DFT results

We ran r2SCAN+rVV10 on orthorhombic TiTa₂Si₆ (C222, No. 21) and found that its crystallographic density D_x is 7.52 g/cc, its ΔE vs. competing phases is -9 meV/atom, its cohesive energy per atom is 6.14 eV per atom and its density of states at the Fermi level is 0.20 per eV per atom.
We ran r²SCAN on monoclinic BaSc₄SnSbTe₄ (P2/m, No. 10) and found that its shear elastic modulus is 19 GPa and its E is 50 GPa.
When rhombohedral Y₂GeTe₄ (R3̄m, No. 166) is calculated with r2SCAN+rVV10, the bulk modulus B is 30 GPa.
When tetragonal BeCoRhO₄ (P4₁22, No. 91) is calculated with HSE, the theoretical minimum direct energy gap is 2.68 eV and the theoretical fundamental gap including spin–orbit effects is 2.69 eV.
When the monoclinic Mg₂NiS₂O₆F₈ (001) surface (C2/m, No. 12) is calculated with r2SCAN+rVV10, the IE (semilocal DFT) is 8.35 eV and the semilocal EA is 7.20 eV.
We ran r2SCAN+U on triclinic La₇Ni₈ScO₁₆(O₂)₈ (P1, No. 1) and found that its maximum atomic magnetic moment μ_max is 0.97 μB, its magnetisation μ_0M is 0.00 T and its energy advantage of parallel spin alignment over the best alternative arrangement is -5.1 meV per magnetic atom.
When the rhombohedral Ni₃Cu₂ (0001) surface (R3̄m, No. 166) is calculated with RPBE, the E_ad of H using RPBE is -0.11 eV, the ΔE_OH* (RPBE) is 0.48 eV and the difference in adsorption energy (H minus OH) calculated with the RPBE functional is -0.59 eV.
When orthorhombic PtSnTe (Pbca, No. 61) is calculated with r²SCAN, the formation energy is -0.6 eV per atom.
When monoclinic Sc₂ZrTe₄ (P2₁/m, No. 11) is calculated with GGA-PBEsol, the mean atomic volume is 27 A^3/atom.
When the tetragonal Ba₂CuTaNb₂O₁₀ (001) surface (P4/mmm, No. 123) (slab: large) is calculated with the study of adsorption in HSE06 (starting from r2SCAN's structures), the energy of adsorption of H₂O from the Heyd–Scuseria–Ernzerhof (HSE06) functional is -0.79 eV, the energy of adsorption of NH₃ from the Heyd–Scuseria–Ernzerhof (HSE06) functional is -1.21 eV and the E_ads(H₂O) − E_ads(NH₃) (HSE06) is 0.41 eV.
When rhombohedral LiZnCl₃ (R3̄, No. 148) is calculated with HSE, the theoretical band gap is 5.8 eV.
We ran r²SCAN on monoclinic BaGe (P2₁/c, No. 14) and found that its crystallographic density D_x is 5.33 g/cc, its ΔE vs. competing phases is 61 meV/atom and its cohesive energy per atom is 3.62 eV per atom.
When monoclinic Cu₃ZnInSnO₆ (P2₁, No. 4) is calculated with HSE, the theoretical minimum direct energy gap is 1.73 eV, the theoretical fundamental gap including spin–orbit effects is 1.65 eV, the crystallographic density D_x is 5.04 g/cc and the ΔE vs. competing phases is 206 meV/atom.
When rhombohedral Sr₃Sc₂Te₂O₁₂ (R3̄, No. 148) is calculated with r²SCAN, the theoretical band gap is 3.7 eV.
When tetragonal RbGdTiO₄ (P4̄2₁m, No. 113) is calculated with r²SCAN, the magnetic moment per atom is 0.0 Bohr magnetons per atom.
We ran r²SCAN on tetragonal KTi₈Al₂Bi₂N₃ (P4/mmm, No. 123) and found that its formation energy is -1.0 eV per atom.
We ran r2SCAN+rVV10 on the tetragonal AcCuSb₂ (112) surface (I4/mmm, No. 139) and found that its WF is 3.7 eV.
When Sr5Ge2Po2 (Cmce) is calculated with HSE, the theoretical band gap is 1.3 eV.
We ran r2SCAN+rVV10 on hexagonal Tl₂Zr₄Te₅ (P6₃/mmc, No. 194) (without spin polarization) and found that its mean atomic volume is 27 A^3/atom.
We ran DD-r2SCANH with spin-orbit coupling on LaTiSbO6 (P2/m) and found that its theoretical band gap is 5.1 eV.
When the (10-3) surface of TaNb3N5 (Cm) is calculated with GGA-PBEsol, the surface formation energy is 1.6 J m-2.
We ran r²SCAN on Fe4SnSb (P-62m) and found that its shear elastic modulus is 35 GPa and its E is 85 GPa.
When hexagonal TlZr₄Te₅ (P6̄m2, No. 187) is calculated with r2SCAN+rVV10, the mean atomic volume is 26 A^3/atom.
We ran HSE on orthorhombic Sr₂WO₅ (Pnma, No. 62) and found that its theoretical band gap is 4.4 eV. Experimentally, Sr2WO5 (Pna21) has a band gap of 4.0 eV (powder, UV-vis diffuse reflectance).
When ZnSeO4 (I-4) is calculated with HSE, the theoretical minimum direct energy gap is 5.86 eV, the theoretical fundamental gap including spin–orbit effects is 5.40 eV, the crystallographic density D_x is 3.26 g/cc and the ΔE vs. competing phases is -39 meV/atom.
When HfAl2 (P63/mmc) (no spin) is calculated with r²SCAN, the formation energy is -0.5 eV per atom.
We ran r²SCAN on rhombohedral Zn₄SeS₃ (R3m, No. 160) (remark: no self-trapped carrier was found) and found that its E_ST (hole) is 0.00 eV.
When GdCd5AlSn5Sb3As9 (P1) is calculated with HSEsol, the formation energy is -0.2 eV per atom.
We ran r²SCAN on monoclinic Ba₃In₂N₄ (C2/c, No. 15) and found that its formation energy is -0.4 eV per atom.
We ran HSE on GeAs4Te7 (P-3m1) and found that its theoretical band gap is 0.5 eV.
When W2SeS3 (Cmce) is calculated with r2SCAN+rVV10, the crystallographic density D_x is 8.00 g/cc, the ΔE vs. competing phases is 0 meV/atom and the cohesive energy per atom is 5.61 eV per atom.
When the cubic Ca₃InO (100) surface (Pm3̄m, No. 221) is calculated with r²SCAN, the ΔE_ads of undissociated N₂ at the r²SCAN level is -1.08 eV.